white tin (elemental tin), biaxial ε∥ = +1%, (110) plane by DFT (PBEsol) -> atomic volume 27.2 Å³ per atom [experimental value: unstrained Sn (I41/amd): volume = 27.06 Å³/atom (298 K, diffraction)]